{"formula": "a single W adatom on Ru(0001) with Ni in a quarter of its top layer", "xc": "GGA-PBEsol", "remark": "not checked against measurements; the added element's arrangement is assumed", "lowest hopping diffusion barrier [eV]": 0.828}
{"formula": "amorphous gallium-zinc oxide (1:1 Ga:Zn)", "case": "interstitial H (charge 0; as H on metal; nearest metals Zn at 1.7 Å, Zn at 1.8 Å, Ga at 3.2 Å, Ga at 3.3 Å and Ga at 3.3 Å)", "xc": "LAK on r2SCAN geometries", "remark": "not checked against measurements; a learned potential made the glass; the structure isn't a minimum in HSE06; this form is never the stable one in HSE06", "standard deviation of the complete electron paramagnetic resonance line shape from hyperfine coupling to indium, gallium and hydrogen nuclei [mT]": 12.8, "rms width of the whole ESR spectrum from In, Ga and H hyperfine coupling with the dominant nucleus omitted [mT]": 1.7, "normalized participation ratio of the spin density (~160-atom cell)": 0.058}
{"formula": "Al3Cu2", "sg": "#164", "xc": "r²SCAN", "unit cell dimension a [angstrom]": 4.102, "lattice constant c [angstrom]": 4.9909, "experiment": "a = 4.106, c = 5.094 Å (powder)"}
{"formula": "rock-salt Al0.67Sc0.33N co-doped with 2.08 at.% Ca and 2.08 at.% Hf (cation basis)", "case": "stress-free, Al30Sc16HfCaN48 SQS supercell, one configuration", "xc": "r2SCAN+rVV10", "effective coordination of Al atoms": 5.8, "average first-shell bond length of Al [angstrom]": 2.078, "effective coordination of Sc atoms": 5.9, "average first-shell bond length of Sc [angstrom]": 2.170, "effective coordination of Ca atoms": 5.9, "average first-shell bond length of Ca [angstrom]": 2.245}
{"formula": "the reaction CHNH2* → CNH2* + H* on Sc/Si-terminated ScSi(010) (axes c < a < b)", "xc": "harmonic transition-state theory on optB88-vdW//rev-vdW-DF2", "remark": "the same calculation in rev-vdW-DF2 missed its lab check on barriers; the program warned about an electronic state", "log10 k_fwd (s⁻¹) at 200 °C": 4.5, "log10 k_fwd (s⁻¹) at 300 °C": 6.0, "log10 k_fwd (s⁻¹) at 400 °C": 7.0, "log10 of the backward rate constant in site⁻¹ s⁻¹ at 300 °C and unit coverages": 4.6}
{"formula": "the gas-phase dissociative ionization e⁻ + TiHCl → TiCl⁺ + H + 2 e⁻", "xc": "B2GP-PLYP-D3(BJ)//ωB97X-D3(BJ)", "remark": "not checked against measurements", "thermochemical onset at 0 K [eV]": 9.71}
{"formula": "clean (110) facet of Mo", "case": "reaction [O]* + Mo(CO)6 → [O]Mo(CO)5* + CO at a full inhibitor layer of CF3COOH (bound by CF3COOH → C2OF3* + O* + ½ H2; 3.9 per nm²), less one molecule per cell,, supercell area 1.54 nm², p_gas = 10 Pa", "xc": "transition-state theory on optB88-vdW//r2SCAN+rVV10", "remark": "not checked against measurements; with estimated vibrations", "activation energy from the local Arrhenius slope for gaseous product desorption at 250 °C [eV]": 0.71, "log10 of the rate coefficient for desorption of the gaseous product in s⁻¹ at 250 °C": 12.1}
{"formula": "TiAs2", "sg": "#58", "case": "r²SCAN meta-GGA geometry, axes labelled b, a, c from longest to shortest", "xc": "LAK", "Sharvin conductance per unit area through the (111) plane [×10¹⁵ S/m²]": 0.122}
{"formula": "reaction Rh(CH2CHCH2)(CO)2(a) → Rh(CH2CCH2)(CO)2(a) + H(a) on RhSi(011) in the MnP structure with Si termination (axes b < a < c)", "xc": "r2SCAN+rVV10//rev-vdW-DF2", "remark": "the same calculation in rev-vdW-DF2 missed its lab check; the barrier may be too low, as DFT didn't follow the whole path", "energy barrier for the surface reaction from the adsorbed initial state [eV]": 1.97, "TS energy vs. gas-phase reactant [eV]": -1.18}
{"formula": "[Mg(C2H3O2)(H2O)5]⁺ cation in water", "case": "octahedral, singlet, ligand bound by 1 carboxyl O; ligand, in any protonation state: acetate", "xc": "B3LYP-D4/C-PCM with no outer waters", "magnesium–carboxyl oxygen bond length [angstrom]": 2.035, "distance from Mg to the nearest coordinated water oxygen [angstrom]": 2.086, "longest Mg–OH2 bond length [angstrom]": 2.111}
{"formula": "the gas-phase dissociation SnCl2(OH)2 → SnCl2(OH) + OH", "xc": "B2GP-PLYP-D3(BJ)//ωB97X-D3(BJ)", "remark": "not checked against measurements", "bond strength (BDE, 0 K) [eV]": 3.62}
{"formula": "α-quartz SiO2", "sg": "P3221", "case": "As on Si's site next to F on O's site, charge +1, spin 1/2, about C1 symmetry, nucleus: O with 1 Si at 1.66 Å and 1 As at 1.72 Å, 1.72 Å from the atom with the most spin", "xc": "HSE06", "remark": "this charge is never the stable one", "isotropic ¹⁷O HFCC [MHz]": -21.4, "¹⁷O dipolar hyperfine coupling T (A∥ = a_iso + 2T) [MHz]": -26.1, "quadrupolar coupling constant χ of oxygen-17 [MHz]": -7.70, "electric field gradient asymmetry parameter": 0.50, "local spin population from Voronoi analysis [electrons]": 0.137, "integrated s spin density inside the atomic PAW sphere [electrons]": 0.004}
{"formula": "amorphous gallium-zinc oxide (1:5 Ga:Zn)", "case": "Zn atom (bonded to 3 O; 3.89 Å from the defect) at an O vacancy (charge +2; the missing O was bonded to 4 Zn; nearest metals Zn at 1.9 Å, Zn at 2.4 Å, Zn at 2.7 Å, Zn at 2.8 Å and Ga at 3.1 Å)", "xc": "LAK on r2SCAN geometries", "remark": "such values missed their lab check; a learned potential made the glass; includes a lasting rearrangement of the glass", "⁶⁷Zn quadrupole coupling constant (C_Q) [MHz]": 53.5}
{"formula": "SiH2F2* → SiH2F* + F* on the Si-terminated C54-TiSi2(111) surface", "xc": "RPBE//rev-vdW-DF2", "remark": "not checked against measurements", "surface reaction energy ΔE, each adsorbate in its own cell [eV]": 0.14}
{"formula": "Ta", "sg": "#229", "case": "interstitial Cl atom (Cl_{i}), energetically favored site, chlorine surrounded by 6 Ta, supplied by HCl decomposition giving off H2", "xc": "RPBE on rescaled r2SCAN geometries", "remark": "not checked against measurements", "E_sol (no ZPE) [eV]": 3.03, "dissolution energy with r2SCAN zero-point correction [eV]": 3.05}
{"formula": "lithium- and phosphorus-codoped wurtzite GaN, with 8.33% and 8.33% of cation sites occupied, respectively", "case": "stress-free, Ga40Li4P4N48 SQS supercell, one configuration", "xc": "HSE06", "remark": "the same calculation in r2SCAN+rVV10 missed its lab check", "high-frequency dielectric constant perpendicular to the c axis": 5.03, "ion-clamped dielectric constant parallel to c": 5.19}
{"formula": "4H-SiC", "case": "complex of a P substitutional on C and the C self-interstitial (P_{C}–C_{i}), 4H structure, charge state +1, at the carbon site coordinated by 4 silicon atoms at 1.89 Å", "xc": "r²SCAN", "Bader charge of one C atom 2.7 Å from the defect center [e]": -2.71, "Bader charge of one C atom 2.8 Å from the defect center [e]": -2.74, "Bader charge of one C atom 2.9 Å from the defect center [e]": -2.75, "Bader charge of one C atom 3.1 Å from the defect center [e]": -2.73, "Bader charge of one Si atom 3.1 Å from the defect center [e]": 2.62, "Bader charge of one C atom 3.2 Å from the defect center [e]": -2.73}
{"formula": "amorphous Ta2O5 surface with an OH density of 4.7 nm⁻²", "case": "reaction MoCl5 → MoCl4* + Cl* at a full inhibitor layer of butylphosphonic acid (bound by BuPO3H2 + OH* → PC4H10O3* + H2O; 4.7 per nm²), in-plane cell area 1.27 nm²", "xc": "rev-vdW-DF2//r2SCAN+rVV10", "remark": "not checked against measurements; from a constrained structure, not a true saddle; one patch of a glass that a learned potential made; the slab has a lower form", "E_TS relative to the separated reactants [eV]": 5.02, "E_TS − E_IS, with the adsorbed state as initial state (IS) [eV]": 5.56}
{"formula": "Bi adatom on a free-standing 1T-HfSe2 monolayer containing a single top-layer Se vacancy", "case": "adsorbed state for incidence from below", "xc": "r2SCAN+rVV10", "remark": "this method missed its lab check", "z − z_mid, with z_mid the mid-plane of the sheet [angstrom]": -3.36}
{"formula": "amorphous indium-gallium oxide (1:5 In:Ga)", "case": "O atom (neighbours Ga at 1.85 Å (which has 3 O), Ga at 1.86 Å (4 O), Ga at 1.97 Å (5 O); 2.99 Å from the defect) at an O vacancy (charge +1; the missing O was bonded to 4 Ga; nearest metals Ga at 1.9 Å, Ga at 2.2 Å, Ga at 2.3 Å, Ga at 2.4 Å and Ga at 3.5 Å)", "xc": "r²SCAN", "remark": "not checked against measurements; a learned potential made the glass; it may ionize in a larger cell; this form is never the stable one in HSE06", "isotropic component of the ¹⁷O hyperfine tensor [MHz]": -65.6, "smallest-magnitude principal component of the oxygen-17 hyperfine interaction [MHz]": -58.6, "intermediate-magnitude principal component of the oxygen-17 hyperfine interaction [MHz]": -58.9, "largest-magnitude principal component of the oxygen-17 hyperfine interaction [MHz]": -79.4}
{"formula": "gaseous Zr(MeCp)Me(OMe)", "case": "name: methoxo(methyl)(methylcyclopentadienyl)zirconium", "xc": "r2SCAN-D4//ωB97X-D3(BJ)", "remark": "not checked against measurements", "vertical ionization energy [eV]": 5.90, "first adiabatic ionization energy [eV]": 5.72, "electron affinity (vertical) [eV]": 0.05, "AEA [eV]": 0.15, "first VDE of the corresponding monoanion [eV]": 0.18}
{"formula": "solid Al(C3H9As)Br3 (C3H9As has SMILES C[As](C)C)", "case": "molecular crystal, space group P21/m, 2 formula units per primitive cell, hypothetical packing copied from the Ga analogue", "xc": "rev-vdW-DF2", "remark": "this method missed its lab check on differences between like compounds; probably too high, as the crystal has no thermal expansion or disorder", "sublimation entropy ΔS_sub at 298 K and 1 bar [J/(mol K)]": 204}
{"formula": "low-k organosilicate glass (SiCOH) with a 2:3 CH3:Si ratio (Si27C18O45H54 supercell)", "case": "reaction Si-CH3 + HBr → Si-Br + CH4 of one molecule with one Si-CH3 bond, averaged over 3 representative bonds", "xc": "r2SCAN+rVV10", "remark": "this method missed its lab check on reaction energies; the glass is a bond-switching model", "reaction energy (relative to the gas-phase molecule and pristine glass, by-product in the gas phase, negative if exothermic) [eV]": -0.98}
{"formula": "Si(100)-(2×1) with one OH and one H on each dimer (OH all on the same side of the row) and adsorbed TiI4", "case": "associative (non-dissociative) adsorption at 0.85 nm⁻²", "xc": "rev-vdW-DF2//r2SCAN+rVV10", "remark": "not checked against measurements", "adsorption energy (negative if bound) [eV]": -0.68}
{"formula": "Hf0.5Zr0.5O2 (polar orthorhombic, Pca2_1) co-doped with Y on 6.25% and Ti on 3.12% of cation sites, with charge-compensating vacancies on 1.56% of the O sublattice", "case": "unstressed, one Zr15Hf14Y2TiO63 special quasi-random structure, single-domain, long axis labelled 1, positive 3 along the polarization relative to the fluorite parent phase", "xc": "r²SCAN", "remark": "not checked against measurements", "d33 piezoelectric coefficient [pm/V]": -1.3, "d31 piezoelectric coefficient [pm/V]": -4.8, "d32 piezoelectric coefficient [pm/V]": -2.2, "d15 piezoelectric coefficient [pm/V]": -3.4, "d24 piezoelectric coefficient [pm/V]": 8.7, "clamped-film piezoelectric coefficient d33,f along c [pm/V]": -3.26}
{"formula": "gaseous Rh(acac)(cod)", "case": "name: (acetylacetonato)(1,5-cyclooctadiene)rhodium", "xc": "ωB97M-V without VV10//ωB97X-D3(BJ)", "permanent dipole moment [D]": 0.51}
{"formula": "Si3Ge (P-4m2) with Sb on 0.694% of the Si sites (2.5×10²⁰ cm⁻³)", "case": "ordered alloy, periodic array of neutral dopants, site beside 2 Si and 2 Ge, at the undoped r2SCAN lattice, site symmetry mm2, no spin-orbit coupling", "xc": "r²SCAN", "remark": "the same calculation in HSE06 missed its lab check; another form is close in energy, and other methods may prefer it", "calculated ΔE_g (undoped host, same electron density, jellium background) [eV]": 0.000}
{"formula": "ferroelectric orthorhombic HfO2", "case": "Si substitutional on O (Si_{O}), Wyckoff position 4a, coordinated by 3 Hf and 1 O at 2.21 Å on average, most favourable growth limit, μ_Si − μ_Si(element) = 0 eV and μ_O − μ_O(element) = -4.82 eV", "xc": "r2SCAN with HSE06 band edges", "remark": "an unsure finite-size correction; not checked against measurements", "formation energy at the VBM for charge state +6 [eV]": -15.27, "formation energy at the VBM for charge state +5 [eV]": -11.65, "formation energy at the VBM for charge state +4 [eV]": -8.54, "defect formation enthalpy with the Fermi energy at midgap [eV]": 2.98}
{"formula": "iPrOH adsorbed on diamond(100)-(2×1), with one H on each dimer atom", "case": "associative (non-dissociative) adsorption at 0.99 nm⁻²", "xc": "rev-vdW-DF2//r2SCAN+rVV10", "remark": "not checked against measurements", "adsorption energy (negative if bound) [eV]": -0.26}
{"formula": "amorphous indium-zinc oxide (2:1 In:Zn)", "case": "O atom (neighbours Zn at 1.92 Å (which has 4 O), In at 2.07 Å (5 O), In at 2.10 Å (6 O), In at 2.42 Å (6 O); 1.86 Å from the defect) at an O vacancy (charge +2; the missing O was bonded to 3 In and 1 Zn; nearest metals Zn at 1.9 Å, In at 2.3 Å, In at 2.6 Å, In at 2.7 Å and In at 3.2 Å)", "xc": "r²SCAN", "remark": "such values missed their lab check; a learned potential made the glass", "¹⁷O quadrupolar coupling constant C_Q [MHz]": -1.57, "quadrupolar asymmetry parameter η_Q": 0.53}
{"formula": "Zr2Zn", "sg": "I4/mmm", "xc": "rev-vdW-DF2", "remark": "not checked against measurements; has imaginary modes", "enthalpy of formation at 298 K (harmonic approximation) [eV atom⁻¹]": -0.183}
{"formula": "near-interfacial O_i defect in an a-HfO2/a-InGaZnO4 stack", "case": "in amorphous HfO2, 3.9 Å away from interface 1, relaxed coordination 3 × Hf + 1 × O in charge state +2 and 3 × Hf in charge state -2", "xc": "TASK", "remark": "one site in one model; includes a wider rearrangement of the stack; the defect moves or rebonds away from this site; not converged with the cell's size; its depth differs with its charge; the same calculation in HSE06 missed its lab check", "thermodynamic charge-state transition energy (+1/-2) measured from the valence band top of amorphous InGaZnO4 [eV]": 1.30}